Simulation summary

tetragonal ZnMgS2 in P-4m2; LDA; mean atomic volume 20 Å³/atom
TiSSe in P3m1; PBE+D3(BJ); mean atomic volume 19 Å³/atom
TaNiAl2 in I4/mmm, at 1.5 GPa; optB88-vdW; mean atomic volume 15 Å³/atom
trigonal VSnS4 in P-3m1; PBE+D3(BJ); mean atomic volume 19 Å³/atom
rhombohedral SnCuF6 in R-3, -1% uniaxial strain along [0001]; PET-OMat-S (machine-learned potential); mean atomic volume 14 Å³/atom; vs lab value: unstrained SnCuF6 (R-3): volume 13.12 Å³/atom (diffraction)
trigonal Co2FeSi6 in P-3m1, +2% uniaxial strain along [0001]; PBEsol; mean atomic volume 13 Å³/atom
HfZrVN3 in P3m1; PBE (remark: doubtful); mean atomic volume 11 Å³/atom
trigonal Zr2Si4C3Ge3 in P3m1; rev-vdW-DF2; mean atomic volume 16 Å³/atom